DFT results

Within DFT-PBEsol, Sr₃LaTa₂Fe₂O₁₂ (space group P1) (NSP calculation) is found to have a volume of 11.7 Å³ per atom.
Cr2Ga2SeS5 (space group Cm) (spins ferromagnetic) was studied in DFT (LDA), where its volume equals 18.6 Å³ per atom.
Within DFT-PBEsol, Au₃Mg intermetallic (space group I4/mmm) is found to have a volume of 16.9 Å³ per atom. In the lab, Au3Mg (Cmcm) shows a volume of 16.92 Å³/atom (diffraction).
Within DFT-r2SCAN, Cu2HgGeSe3Te (space group Cm) (+2.4% uniaxial strain along [010]) is found to have a volume of 24.7 Å³ per atom.